Q: What does vdW-DF-cx give for tetragonal ordered W0.5Mo0.5Rh (space group I4/mmm)?
A: The density of states within about 0.2 eV of the Fermi level is 0.506 states/eV per atom and the mean Fermi velocity is 6.951 10⁵ m/s.

Task: estimate the MACE-MPA-0 (machine-learned potential) result for trigonal TlAlPAs (space group P3m1).
Answer: formation energy -0.14 eV per atom

Q: What does PBEsol give for hexagonal nickel monogermanide (space group P6/mmm)?
A: The volume is 13.8 Å³ per atom.
As measured, NiGe (Pnma) has a volume of 13.40 Å³/atom (diffraction).

Task: estimate the PET-OMat-S (machine-learned potential) result for hexagonal Al2LaZn3 (space group P6/mmm).
Answer: elastic constant C44 41.12 GPa, Poisson's ratio (Hill average) 0.293, longitudinal speed of sound in a polycrystal 4.490 km/s, transverse speed of sound in a polycrystal 2.429 km/s and elastic Debye temperature 301.9 K

Q: What does r²SCAN give for tetragonal ScAg2Si2 (space group I4/mmm)?
A: The density of states within about 0.2 eV of the Fermi level is 0.250 states/eV per atom.

Task: estimate the LDA result for Cs2Li4BiSb (space group Pmm2) (remark: doubtful).
Answer: hole mass (harmonic mean over directions) 0.254 m_e

Q: What does optB88-vdW give for orthorhombic La2Zn2Al4SiGe (space group Amm2)?
A: The density of states within about 0.4 eV of the Fermi level is 0.467 states/eV per atom and the energy of mixing from LaZnAl2Si and LaZnAl2Ge in the I4mm structure is 0.083 meV/atom.

Q: What does r²SCAN give for tetragonal BeCN2 (space group I-42d) (pressure: 3 GPa)?
A: The theoretical smallest direct gap is 4.868 eV.

Task: estimate the r²SCAN result for hexagonal VIrCo (space group P63/mmc).
Answer: formation energy -0.34 eV per atom

Task: estimate the LDA+U result for Rb3VO4 (space group P-43m) (remark: without LO-TO splitting).
Answer: highest zone-center phonon frequency 824 cm⁻¹

Q: What does PBEsol give for monoclinic BiSb3O8 (space group C2) (+2% biaxial strain parallel to (001))?
A: The volume is 13.2 Å³ per atom.

Task: estimate the PET-OMAD-S (machine-learned potential) result for rhombohedral Hf2TiN2 (space group R-3m) (shear strain of +2.25% between the [0001] and [1-100] directions).
Answer: energy relative to the unstrained cell 2.496 meV/atom and shear stress 2.814 GPa

Task: estimate the r²SCAN result for cubic Ti4N (space group Pm-3m).
Answer: density of states within about 0.2 eV of the Fermi level 0.925 states/eV per atom, shear modulus (Hill average) 87.96 GPa, Young's modulus (Hill average) 224.3 GPa, elastic constant C11 268.5 GPa, elastic constant C12 115.2 GPa and elastic constant C44 96.42 GPa

Task: estimate the MS-PBEl result for monoclinic TiPt2Ge3 (space group Pm).
Answer: theoretical band gap 0.00 eV

Task: estimate the r²SCAN result for triclinic MgHgSi2As3P (space group P1) (remark: without LO-TO splitting).
Answer: highest zone-center phonon frequency 453 cm⁻¹

Task: estimate the r²SCAN result for cubic magnesium monosulfide (space group F-43m).
Answer: lattice constant a 5.653 Å, density 2.072 g/cm³, mean distance to the nearest neighbour 2.448 Å and mean distance from S to its 4 nearest neighbours 2.448 Å
In the lab, MgS (F-43m) shows a = 5.62 Å (zincblende). In the lab, MgS (Fm-3m) shows a density of 2.68 g/cm³ (pycnometry).